Calculated properties

Compound  Symmetry  System  lab value  Method  Remark  Result
Zr2HfC3  P3m1, no. 156  -1.6% (0001) biaxial strain  -  GGA-PBEsol  -  energy relative to the unstrained cell 5.725 meV/atom; mean in-plane stress, positive in tension -3.704 GPa
alpha-IrV  -  -  volume 13.67 Å³/atom (diffraction)  MACE-MPA-0 (machine-learned potential)  -  volume 13.7 Å³/atom
Ni3Pt  R-3m, no. 166  +3% [1-100]/[0001] shear strain  -  PBEsol+DMFT  -  largest lasting moment of a d shell in the paramagnet 0.432 μB; largest instantaneous moment of a d shell 1.057 μB; mass enhancement of the quasiparticles 2.552
Nb2V2CN3  P2/m  -  -  r²SCAN  -  electron-phonon coupling constant λ 0.517; electrons' mean free path at 300 K 3.721 nm
scandium oxysulfide (Sc2O2S)  P-3m1, no. 164  uniaxially strained by -4.5% along [0001], zero transverse strain  -  r²SCAN  -  energy relative to the unstrained cell 23.86 meV/atom; uniaxial stress, positive in tension -12.58 GPa
RhNaF6  R-3, no. 148  -  -  r²SCAN  -  formation energy -1.96 eV/atom
RbBa2TaO5  Immm  -  -  r²SCAN  -  longest distance from Ba to its first shell of neighbours 2.751 Å
Cd5MgS6  Cm, no. 8  -  -  GGA-PBEsol  without LO-TO splitting  highest zone-center phonon frequency 335 cm-1
GaAl5N6  P31m  -  -  GGA-PBEsol  -  static dielectric constant 9.0
MoTa2V3C6  P4mm, no. 99  -  -  OFR2  -  volume 10.0 Å³/atom
CsNaCdSnS4  I-4  -  -  PET-OMAD-S (machine-learned potential)  -  formation energy -0.83 eV/atom
In4AuCuSc6  I4/mmm, no. 139  -1.5% (001) biaxial strain  -  r²SCAN  -  strain normal to the (001) plane 2.201 %
In2Sc2YN5  Cm, no. 8  -  -  r²SCAN+D3(BJ)  doubtful: it includes the strain energy of another functional's geometry  formation energy -1.28 eV/atom
W2YLaN6  Amm2, no. 38  -  -  r²SCAN  -  density 7.794 g/cm³; mean distance to the nearest neighbour 1.969 Å; lattice constant a 6.174 Å; lattice constant b 3.482 Å; lattice constant c 13.47 Å; mean distance from Y to its 7 nearest neighbours 2.465 Å
Al2AuBaGe  I4mm, no. 107  -  -  HSE  without LO-TO splitting  highest zone-center phonon frequency 284 cm-1
MoRu  Pmma  -  -  GGA-PBEsol  -  volume 14.3 Å³/atom